Calculated properties

Bi4Ta2O11 in P-1 was studied in hybrid DFT (HSE06), where its calculated min. direct gap equals 4.026 eV.
Within DFT (PBEsol), LiCu2AgZrSe4 in P-42m (+4.5% shear strain between [001] and [100]) is found to have a calculated min. direct gap of 1.409 eV.
Within HSE06+D3, CS14 in R-3m is found to have a calculated min. direct gap of 3.775 eV, a mh* (harmonic average over directions) of 2.889 m0 and a median energy of optical transitions of 8.357 eV.
Au2AlBSe4 in I-4 (on the lattice of Ag2AlBSe4) was studied in PBE0, where its calculated min. direct gap equals 1.888 eV.
NaLiV2Se3S in C2/m (+3% biaxial strain in the (001) plane) was studied in evGW0@r²SCAN, where its calculated min. direct gap equals 1.018 eV.
MgAgCl3 in P2_1/m was studied in PBE0, where its calculated min. direct gap equals 5.110 eV.
Within DD-r²SCANH, NaNCO in Cm is found to have a calculated min. direct gap of 8.854 eV.
Within hybrid DFT (HSE06), HfTiSe4 in C2/m is found to have a calculated min. direct gap of 0.493 eV.
Within hybrid DFT (HSE06), zinc sulfide (ZnS) in P3m1 (-2.4% biaxial strain in the (11-20) plane) is found to have a calculated min. direct gap of 3.434 eV and a mh* (harmonic average over directions) of 0.432 m0. Experimentally, unstrained ZnS (phase not stated) has a hole mass of 0.59 m_e. Experimentally, unstrained ZnS (sphalerite, F-43m) has a band gap of 3.6 eV.
PdGeS2Se in C2/m (+1.5% biaxial strain in the (010) plane) was studied in hybrid DFT (HSE06), where its calculated min. direct gap equals 2.378 eV.
cadmium silicon phosphide chalcopyrite was studied in r²SCAN0+SOC, where its calculated min. direct gap equals 2.803 eV. In the lab, CdSiP2 (I-42d) shows a smallest direct gap of 2.71 eV (chalcopyrite, 90 K, thermoreflectance).
Within HISS, Y2Se3 in P-3m1 (+1.5% shear strain between [1-100] and [0001]) is found to have a calculated min. direct gap of 2.642 eV, a mh* (harmonic average over directions) of 0.301 m0 and a median energy of optical transitions of 5.612 eV.
Cs3VO4 in Imm2 (on the lattice of Cs3TaO4) was studied in DFT (r2SCAN), where its calculated min. direct gap equals 3.845 eV.
Within TPSSh, Mg2PbZnTe4 in Pm (+1.5% uniaxial strain along [100]) is found to have a calculated min. direct gap of 2.050 eV and a median energy of optical transitions of 4.676 eV.
C7H5NO5 in P-1 (+1.6% biaxial strain in the (100) plane, other dimensions held) was studied in optB88-vdW, where its calculated min. direct gap equals 2.653 eV.
Within DFT (PBEsol), La2YBiO4Te2 in Amm2 (-1% uniaxial strain along [010]) is found to have a calculated min. direct gap of 1.321 eV.
Within hybrid DFT (HSE06), Ti3Pt4Bi4 in I-42m (+2% biaxial strain in the (100) plane, other dimensions held) is found to have a calculated min. direct gap of 1.369 eV, an energy relative to the unstrained structure of 13.29 meV per atom and an average in-plane stress (tensile positive) of 4.730 GPa.
KClF6 in R-3m (-0.8% biaxial strain in the (11-20) plane) was studied in DSH, where its calculated min. direct gap equals 7.102 eV.
Within DFT (PBEsol), La3Au3AsP2H3 in R3 is found to have a calculated min. direct gap of 0.255 eV.
MoS2 in P-6m2 (at 2 GPa) was studied in hybrid DFT (HSE06), where its calculated min. direct gap equals 2.155 eV, its mh* (harmonic average over directions) equals 0.692 m0 and its median energy of optical transitions equals 4.675 eV. Measurements on MoS2 (2H, P63/mmc) at ambient pressure find a hole mass of 0.8 m_e (in the basal plane, 20 K, ARPES).
Within DSH, CaAg2C2O6 in P-3 is found to have a calculated min. direct gap of 6.711 eV.
Te2PtS6 in C2/m (+1.5% uniaxial strain along [010]) was studied in HSE06+D3, where its calculated min. direct gap equals 1.499 eV, its energy relative to the unstrained structure equals 1.829 meV per atom and its uniaxial stress (tension positive) equals 1.689 GPa.
Within LMBJ, C4H12F4O2S2Sn2 in P-1 is found to have a calculated min. direct gap of 5.675 eV.
Ga6AlP6As in R3m (at 2 GPa) was studied in hybrid DFT (HSE06), where its calculated min. direct gap equals 2.361 eV.